Simulation summary

crystal & symmetry & system & theory & remark & result & experiment \\
\hline
SrPbCu2P2 & P-3m1, trigonal & - & r²SCAN & - & lowest optical phonon at the zone centre (negative if imaginary) 50.91 cm⁻¹ & - \\
Pb3ZnSeTe3 & Cm, monoclinic & in the Cd3ZnSeTe3 lattice & PBEsol & without LO-TO splitting & highest zone-center phonon 232 cm-1 & - \\
TiPtHg & P4/nmm, tetragonal & - & LDA & - & volume 16.8 Å³/atom & - \\
LiTiRhSi & F-43m, cubic & - & PBEsol & - & electron effective mass 0.71 m_e & - \\
NbTaC & P21/m, monoclinic & - & r²SCAN & - & density 11.33 g/cm³; mean distance to the nearest neighbour 2.190 Å; lattice constant a 4.961 Å; lattice constant b 3.122 Å; lattice constant c 5.409 Å; β of the conventional cell 90.03 ° & - \\
Hf2SnSSe5 & Cm, monoclinic & - & vdW-DF2 & - & volume 28.4 Å³/atom & - \\
CsScS2 & P63/mmc & -3% uniaxial strain along [1-100] & r²SCAN & - & volume 25.5 Å³/atom & - \\
wurtzite CdTe & - & - & r²SCANh+SOC & - & calculated band gap 1.46 eV & CdTe (wurtzite, P63mc): band gap = 1.53 eV (nanostructure, micro-photoluminescence) \\
Zr3PdAu5Al3 & Imm2, orthorhombic & - & EAM (force field) & - & highest zone-centre vibration of the computed cell 206.8 cm⁻¹ & - \\
Pd2Ni & I4/mmm & +3% uniaxial strain along [001] & PBEsol+SOC & - & magnetic moment 0.46 μB/atom & - \\
Ba2OsBiO6 & R-3, rhombohedral & +1.5% uniaxial deformation along [1-100] & MACE-MPA-0 (machine-learned potential) & not the ground state; without LO-TO splitting & highest zone-center phonon 658 cm-1 & - \\
Bi3InO & Pm-3m, cubic & - & HSE06 & - & density of states within about 0.2 eV of the Fermi level 0.636 states/eV per atom & - \\
chalcopyrite BeSiP2 & - & - & PBEsol & - & bulk modulus 98 GPa & - \\
ordered MgBiS2I0.5Br0.5 & Cm, monoclinic & - & r²SCAN+D3(BJ)-ATM & - & electron effective mass 0.42 m_e & - \\
BaIrRhC2 & I-4m2, tetragonal & - & HSE06 & - & lowest optical phonon at the zone centre (negative if imaginary) 47.77 cm⁻¹ & - \\
ordered MgS0.2Se0.8 & Immm, orthorhombic & under an applied pressure of 4 GPa & r²SCAN & - & lowest optical phonon at the zone centre (negative if imaginary) 101.8 cm⁻¹; mean lattice thermal conductivity at 300 K 9.851 W/(m K); mean lattice thermal conductivity at 300 K with a single isotope of each element 10.10 W/(m K) & - \\